Compound	Space group	System	lab value	Theory	Remark	Mean atomic volume [Å³/atom]
orthorhombic NiCuSn	Imma	P = 4.5 GPa	-	MACE-MPA-0 (machine-learned potential)	-	14.5
Cs2InF5	P4/mmm	+1.5% biaxial strain in the (001) plane	-	PBEsol	-	23.7
monoclinic HfTi$_{3}$O$_{8}$	Cm	-	-	PET-OMat-S (machine-learned potential)	-	12.4
BaSn2	P6/mmm	-	BaSn2 (P-3m1): volume 34.65 Å³/atom (293 K, diffraction)	MACE-MPA-0 (machine-learned potential)	-	36.9
CsK2I3	P-3m1	-	-	PBEsol	-	47.0
tetragonal Sc$_{3}$IrZn$_{2}$	I4/mmm	I4/mmm ordered phase, 56% dissimilar pairs	-	PBEsol	-	17.3
cubic ReSTe	F$\bar{4}$3m	-	volume 21.11 Å³/atom (296 K, diffraction)	PET-OMAD-S (machine-learned potential)	-	21.1
trigonal Hf$_{4}$SnS$_{3}$Se$_{7}$	P3m1	+1.6% strain applied along the [1$\bar{1}$00] axis	-	rev-vdW-DF2	-	24.5
rhombohedral TiScBr$_{6}$	R$\bar{3}$	-	-	r²SCAN	-	28.0
rhombohedral GeSc$_{2}$Se$_{2}$Te$_{2}$	R$\bar{3}$m	-	-	PBEsol	-	27.6
triclinic C$_{3}$H$_{5}$NS$_{2}$	P$\bar{1}$	P = 4.5 GPa	C3H5NS2 (P-1) at ambient pressure: volume 11.34 Å³/atom (120 K, diffraction)	r2SCAN+D3(BJ)	-	9.1
monoclinic PbBe$_{2}$ZnSe$_{4}$	Pm	-	-	SevenNet-l3i5 (machine-learned potential)	-	23.4
Ru2Co3Si10	R-3m	at 2.5 GPa	-	AM05	-	13.2
montroydite (HgO)	-	biaxial ε$_{∥}$ = -2.4%, (010) plane	unstrained HgO (Pnma): volume 16.07 Å³/atom (diffraction)	r2SCAN+D3(BJ)	-	15.8
monoclinic Bi$_{2}$RuFeO$_{6}$	C2/m	-	-	MACE-MPA-0 (machine-learned potential)	-	13.1
monoclinic Y$_{6}$Te$_{2}$S	C2/m	-	-	PET-MAD-S 1.6 (machine-learned potential)	doubtful: the cell's symmetry or starting geometry may have kept it from a lower structure	30.6
tetragonal ErPS$_{4}$	I4$_{1}$/amd	-	ErPS4 (I41/acd): volume 22.22 Å³/atom (diffraction)	MACE-MPA-0 (machine-learned potential)	-	23.6
tetragonal BaNiIrSi$_{2}$	I$\bar{4}$m2	-	-	LDA	doubtful: it relaxed to a cell whose proportions differ from the given one's by over 8%	18.8
orthorhombic Ti$_{3}$Rh$_{2}$Cu$_{2}$Al	Pmm2	biaxial ε$_{∥}$ = +0.8%, (001) plane	-	MACE-MPA-0 (machine-learned potential)	-	14.7
orthorhombic V$_{5}$Co	Cmmm	-	-	PBEsol	-	12.3
tetragonal SrCa$_{4}$Ag$_{5}$	P4/mmm	biaxial ε$_{∥}$ = +0.5%, (001) plane	-	r²SCAN	-	26.1
SrPdAl	P-62m	-	-	PBEsol	-	21.7
Re5Fe3	Cmmm	-	-	r²SCAN	-	13.0
trigonal AuAgCl$_{6}$	P312	biaxial ε$_{∥}$ = +2.25%, (0001) plane	-	PET-MAD-S 1.6 (machine-learned potential)	-	24.4